{"formula": "monoclinic HfMoN (hafnium molybdenum nitride)", "sg": "Pm, monoclinic", "xc": "PBEsol", "atomic volume [Å3/atom]": 13}
{"formula": "rock-salt TiN", "sg": "Fm-3m", "lab value": "volume 9.49 Å³/atom (diffraction)", "xc": "LDA", "atomic volume [Å3/atom]": 9}
{"formula": "hexagonal YN (yttrium nitride)", "sg": "P63/mmc, hexagonal", "lab value": "YN (Fm-3m): volume 14.65 Å³/atom (diffraction)", "xc": "PBEsol", "atomic volume [Å3/atom]": 17}
{"formula": "MgAg2In", "sg": "Fm-3m", "xc": "LDA", "atomic volume [Å3/atom]": 18}